First-principles data

Compound  Space group  Functional  Average volume per atom [Å3/atom]  expt.
ScNi  Pm-3m  PET-OMat-S (machine-learned potential)  16  volume = 15.94 Å³/atom (diffraction)
Nb2Te  P4/nmm  rVV10  22  -